First-principles data

We ran GGA-PBEsol on body-centered cubic Mo and found that its DOS within ~0.4 eV of EF is 0.660 states/eV per atom. When Au2S3 [Fdd2, no. 43] is calculated with GGA-PBEsol (remark: doubtful), the mean nearest-neighbour distance is 2.363 angstrom and the shortest interatomic contact is 2.361 angstrom. We ran GGA-PBE on tetrataenite (NiFe) and found that its magnetization M is 1.61 Bohr magnetons per atom. Experiment gives Fe0.5Ni0.5 (alloy, Fm-3m) a saturation moment per atom of 1.69 μB (experimental value quoted from Swartzendruber et al.). When Ge4S2TeSe [Pm] is calculated with LDA, the me* is 0.22 m0. When the (010) surface of IrNiGe2 [P21/m, no. 11] (7.2 Å thick) is calculated with GGA-PBEsol, the work function is 4.76 eV. We ran r²SCAN on the (010) surface of Ti2HfCN2 [Immm, no. 71] (8.8 Å thick) and found that its mean nearest-neighbour distance is 2.111 angstrom, its film thickness measured between the outermost atomic centers is 6.680 angstrom and its shortest interatomic contact is 2.016 angstrom. We ran GGA-PBE on Hf2PbSi [Pmn21] and found that its cell volume per atom is 21.2 Å^3/atom. When the (110) surface of NbFeSb half-Heusler (12.6 Å thick) is calculated with MACE-MPA-0+D3(BJ) (machine-learned potential), the γ_surf is 2.31 J/m^2. When a Ge-on-Al substitution (GeAl) (site 4 of 4) in InAl2Sb3 [P1, no. 1] (1 in every 8 substituted) is calculated with PW91 (remark: doubtful: it includes the strain energy of another functional's geometry), the ΔE_sub is 1.00 eV. We ran HSE06@PBE on a neutral Sb-on-Bi antisite (site 1 of 2) in a sheet of Bi2InSbTe6 (20-atom cell) (remark: doubtful) and found that its E_vac − E_CBM is 4.75 eV. When a 2D sheet of α-GeSe [Pnma, no. 62] (2 monolayers) is calculated with LDA (remark: doubtful), the energy of cleavage is 0.42 J/m^2. When neutral antisite Mo on the W sublattice (MoW) in ordered W0.5Mo0.5O3 [P4mm, no. 99] (32-atom simulation cell) is calculated with r²SCAN, the average nearest-neighbor outward relaxation at the defect site is -0.009 angstrom and the maximum host-atom displacement Δr_max is 0.021 angstrom. When the (11-20) surface of VNbC2 [P-6m2, no. 187] (6.1 Å thick) is calculated with r²SCAN, the work function is 3.76 eV. When ordered RbCl0.5Br0.5 [P4/mmm, no. 123] is calculated with PBE0@PBE, the calculated Eg^dir is 6.102 eV. We ran GGA-PBEsol on the (11-20) surface of ordered In0.5Al0.5N [P3m1, no. 156] (6.6 Å thick) and found that its VBM depth below vacuum is 5.50 eV. When the (110) surface of Ru2PtNi [P4mm, no. 99] (9.5 Å thick) is calculated with r²SCAN, the work function is 5.04 eV.